DFT results

According to DFT-PBE, IrSn2 (Fm-3m, #225) (4 GPa) has an atomic volume of 21.7 Å3/atom. In experiments on IrSn2 (Fm-3m) at ambient pressure, the volume is 21.22 Å³/atom (diffraction).